According to MACE-MPA-0 (machine-learned potential), Sc2Sr2O5 in C2/m has a volume of 15.2 Å³/atom. According to DFT (PBEsol), InBi in P4/nmm (remark: doubtful: it relaxed to a cell whose proportions differ from the given one's by over 8%) has a volume of 29.3 Å³/atom. In the lab, InBi (P4/nmm) shows a volume of 29.88 Å³/atom (diffraction). At the DFT (PBEsol) level, InRu2Hf in Immm shows a volume of 16.3 Å³/atom. According to DFT (r2SCAN), CoIrMnGe in F-43m (at 12 GPa) has a volume of 12.4 Å³/atom. At the DFT (r2SCAN) level, InAl4P3Bi2 in R3m shows a volume of 25.8 Å³/atom. According to TPSS, IrCuK2H6 in P-3m1 has a volume of 14.2 Å³/atom. According to PET-OMAD-S (machine-learned potential), Al4PAs2Sb in R3m (at 6 GPa) has a volume of 21.9 Å³/atom. At the hybrid DFT (HSE06) level, PdCaTe in F-43m shows a volume of 24.5 Å³/atom. According to DFT (r2SCAN), Ta3Hf2N4 in P-3m1 has a volume of 12.0 Å³/atom. At the HISS+SOC level, AlIn3As2Sb2 in Cmm2 shows a volume of 29.6 Å³/atom. According to DFT (PBEsol), PdAuTiMg in F-43m has a volume of 16.1 Å³/atom. At the DFT (r2SCAN) level, Ti3ZrHf2N6 in C2/m (at 12 GPa) shows a volume of 10.2 Å³/atom. According to PET-MAD-S 1.6 (machine-learned potential), Ba2F5 in Ibam has a volume of 16.9 Å³/atom. According to DFT (LDA), hydrogen in P63/mmc (at 1 GPa) has a volume of 6.3 Å³/atom. At the PET-OMat-S (machine-learned potential) level, PtPd2Rh3La3Ca3 in C2 shows a volume of 23.8 Å³/atom. According to DFT (r2SCAN), NaCs2AsCl6 in Fm-3m has a volume of 29.2 Å³/atom. According to r2SCAN+rVV10, Zn4CaSe5 in I-4m2 has a volume of 24.5 Å³/atom. According to GAM, CdCsCl2Br in P4/mmm has a volume of 33.0 Å³/atom. According to SCAN, TiSi2-type titanium digermanide (-0.5% uniaxial strain along [001]) has a volume of 15.6 Å³/atom. In experiments on unstrained TiGe2 (Fddd), the volume is 15.97 Å³/atom (diffraction). According to HISS+SOC, CdCu2SiSe2Te2 in C2 has a volume of 25.1 Å³/atom. According to r2SCAN+D3(BJ)-ATM, ScCsS2 in P63/mmc (at 6 GPa) has a volume of 23.2 Å³/atom. According to HSE12, Pt5Au in P4/mmm (-1.2% biaxial strain in the (001) plane) has a volume of 15.5 Å³/atom. At the HSEsol level, In2Ir3CoZr2 in C222 (+2% biaxial strain in the (010) plane) shows a volume of 16.5 Å³/atom. At the DFT (r2SCAN) level, HgMgO2 in P63/mmc shows a volume of 13.4 Å³/atom. At the DFT (r2SCAN) level, NbNi2Mg in P4/mmm shows a volume of 14.9 Å³/atom. At the HSE03 level, YOs in P63/mmc shows a volume of 23.4 Å³/atom. At the BEEF-vdW level, K3BAs2 in C2/c shows a volume of 32.8 Å³/atom. At the hybrid DFT (HSE06) level, GaCuAg4As in P4/mmm (remark: doubtful: it relaxed to a cell whose proportions differ from the given one's by over 8%) shows a volume of 17.8 Å³/atom. At the DFT (r2SCAN) level, ZnRuAs in P4/nmm shows a volume of 15.8 Å³/atom. According to DFT (PBEsol), Nb2LuYO8 in I-4 has a volume of 11.9 Å³/atom. According to vdW-DF2, TaP in I41md has a volume of 17.0 Å³/atom. According to HSE12s, PtZrGeSi in Pmn21 has a volume of 16.7 Å³/atom.